Computed values

Tl₉Sb₂AsS₉ (P3m1), under biaxial strain of +3% in the (112̄0) plane
functional: GGA-PBE
volume: 31.4 A^3/atom

Mo₃WTe₈ (Imm2), -2.25% uniaxial deformation along [100], cell otherwise fixed
functional: rev-vdW-DF2
strain energy per atom: 5.640 meV per atom
uniaxial stress (tension positive): -3.175 GPa

Cu₃SSe₂ (P3m1)
functional: AM05
mean density of states in a window of roughly ±0.4 eV centred on EF: 0.350 states/eV per atom

ZnMgO₂ (P3m1), +3% strain applied along the [112̄0] axis
functional: PBE0
calculated energy band gap: 4.15 eV
experiment: Mg0.5Zn0.5O (alloy): band gap 4.5 eV (film, metastable solid solution)

D023 Al₃Zr (I4/mmm), pressurized to 2 GPa
functional: r²SCAN
unit cell dimension a: 3.976 Å
lattice constant c: 17.11 Å
ρ_calc: 4.229 g cm⁻³
average nearest-neighbor distance ⟨dNN⟩: 2.812 Å
shortest bond length from Al to its first coordination sphere: 2.811 Å
longest Al–X distance (X = first-shell neighbor): 2.998 Å
experiment: Al3Zr (I4/mmm) at ambient pressure: a = 4.014, c = 17.315 Å (powder X-ray diffraction), density 4.098 g/cm³ (X-ray density)

Cd2SnSiN4 (Pc), on the lattice of Zn2SnSiN4
functional: HSE06@PBE
calculated energy band gap: 2.28 eV

Ge13Si (R3m)
functional: Tersoff (force field)
volume: 22.4 A^3/atom

KAsO₂ (Pbcm), under biaxial strain of -1% in the (100) plane
functional: GGA-PBEsol
strain energy per atom: 1.257 meV per atom
average in-plane stress (tensile positive): -0.943 GPa